Computed values

With PBE, we obtain for ZnLa$_2$P$_2$Te (P-6m2) (biaxially strained by +1.5% in the (0001) plane) a lowest ω$_{opt}$(Γ) (< 0 if imaginary) of 33.59 cm-1.
With r2SCAN, we obtain for rock-salt LiCl (Fm-3m) (-2% uniaxial strain along [111]) (remark: doubtful) a lowest ω$_{opt}$(Γ) (< 0 if imaginary) of 195.8 cm-1.
With TASK, we obtain for NaLiS$_2$ (P3m1) (biaxially strained by +1% in the (0001) plane) a computed band-gap energy of 2.17 eV.
Calculations on 6H-SiC (P6$_3$mc) (+1% [11-20] uniaxial strain) with HSE06@PBE yield a computed band-gap energy of 2.83 eV. When unstrained SiC (α (mainly 6H), P63mc) is measured, the band gap is 2.86 eV (298 K).
Calculations on Ba$_2$STe (R-3m) (biaxially strained by -0.75% in the (0001) plane) with r2SCAN yield an E$_{strained}$ − E$_{unstrained}$ of 0.891 meV per atom and a mean in-plane normal stress in the tension-positive convention of -0.452 GPa.
Calculations on InTe (Fm-3m) (at 1 GPa) with PBE+SOC yield a computed band-gap energy of 0.00 eV. Experiment gives InTe (I4/mcm) at ambient pressure a band gap of 0.22 eV (polycrystal, optical absorption).
Calculations on TaNb$_6$C$_7$ (P-6m2) with PET-MAD-S 1.6 (machine-learned potential) yield a lowest ω$_{opt}$(Γ) (< 0 if imaginary) of 23.71 cm-1.
With PBE, we obtain for Y$_2$ScInN$_4$ (Pmmm) (+2.25% shear, axes [100] and [010]) a computed band-gap energy of 0.60 eV.